Computed values

Within HSEsol, MgLaIrGe2 (space group I-4m2) (+2.4% uniaxial strain along [001]) is found to have a volume per atom of 19 Å³ per atom. Within PET-MAD-S 1.6+D3(BJ) (machine-learned potential), Hg2Zn2S3Se (space group #160) is found to have a formation enthalpy of -0.6 eV per atom. LiSn2Cl5 (space group #1) was studied in DFT-HSE06 (remark: doubtful), where its harmonic average of the effective mass of holes over crystal directions equals 1.042 m_e. CdSn2O2Cl2 (space group #12) was studied in r2SCAN+rVV10, where its volume per atom equals 21 Å³ per atom. TaMoN (space group #129) was studied in DFT-r2SCAN, where its stiffness matrix element C33 equals 526.2 GPa, its stiffness matrix element C44 equals 148.7 GPa, its Poisson's ratio from the Hill-averaged bulk and shear moduli equals 0.266, its vL (polycrystal) equals 6.566 km s⁻¹, its polycrystalline transverse sound velocity equals 3.710 km s⁻¹ and its elastic Debye temperature θD equals 531.0 K. D019 Fe3Ge (space group #194) (+2.4% uniaxial strain along [0001], other dimensions held) was studied in PET-OMat-S (machine-learned potential), where its ΔE vs. the undeformed cell equals 4.868 meV/atom and its σ (uniaxial, tension positive) equals 5.328 GPa. Ba3ZrTi2O9 (space group #25) (+3% biaxial strain in the (010) plane) was studied in GLLB-SC, where its calculated lowest direct band-gap energy E_dir equals 4.602 eV. Within MS-B86bl, hexagonal VSi2 is found to have a volume per atom of 13 Å³ per atom. Measurements on VSi2 (P6222) find a volume of 12.82 Å³/atom (diffraction). Ga3BiTe2 (space group #139) was studied in DFT (LDA), where its calculated energy band gap equals 0.0 eV. ZnS (space group #156) (at 6 GPa) was studied in DFT-PBEsol, where its calculated energy band gap equals 2.4 eV. Experiment gives ZnS (β, F-43m) at ambient pressure a band gap of 3.6 eV (0 K). Within DFT-PBEsol, α-P3N5 (space group #15) is found to have a bulk modulus B0 of 139 GPa. Measurements on P3N5 (Imm2) find a bulk modulus of 116 GPa (powder, synchrotron XRD in a diamond anvil cell to 32.6 GPa). Within PET-OMAD-S (machine-learned potential), MgZn3Se4 (space group #215) is found to have a lowest Γ-point phonon frequency excluding acoustic modes (imaginary reported as negative) of 66.88 cm-1. Within HSEsol, MnPdSb4 (space group #10) (spins up-up-down-down) is found to have a magnetic moment of 0.0 μB/atom. Within DFT-r2SCAN, Pb3HfTi2O9 (space group #6) is found to have a volume per atom of 13 Å³ per atom. Mg4Zn3O7 (space group #166) (at 8 GPa) was studied in DFT-r2SCAN, where its volume per atom equals 9 Å³ per atom. CrSeBr (space group #12) was studied in DFT-HSE06, where its calculated energy band gap equals 1.8 eV. MnP-type VS (-1.6% biaxial strain in the (010) plane) was studied in DFT-r2SCAN, where its average DOS within approximately ±0.2 eV of the Fermi level equals 0.860 states/eV per atom, its ΔE vs. the undeformed cell equals 7.070 meV/atom and its average in-plane stress (tensile positive) equals -5.244 GPa. Within PBEsol+D3(BJ), CdMgSeTe (space group #160) is found to have a volume per atom of 29 Å³ per atom. n-decane (C10H22) (at 1 GPa) was studied in r2SCAN+D3(BJ) (remark: doubtful), where its harmonic average of the effective mass of holes over crystal directions equals 2.265 m_e. Within HSEsol, PdAgZnAl (space group F-43m) is found to have an average DOS within approximately ±0.4 eV of the Fermi level of 0.239 states/eV per atom. Fe4Pt3Co (space group #12) was studied in DFT-PBEsol, where its ρ equals 14.07 g/cc, its avg. NN distance rNN equals 2.556 angstrom, its cell length a equals 8.229 angstrom, its lattice parameter b equals 3.765 angstrom, its c equals 7.405 angstrom and its interaxial angle β in the conventional cell equals 116.8 deg. Within optB88-vdW, BaPbPCl (space group #160) is found to have an elastic Debye temperature θD of 177.6 K. Bi2SbTe3 (space group #164) (-4.5% uniaxial strain along [0001], other dimensions held) was studied in PET-OMat-S+D3(BJ) (machine-learned potential), where its ΔE vs. the undeformed cell equals 10.43 meV/atom and its σ (uniaxial, tension positive) equals -2.487 GPa. Cd2HgSSe2 (space group Cmc21) was studied in SevenNet-l3i5 (machine-learned potential), where its formation enthalpy equals -0.5 eV per atom.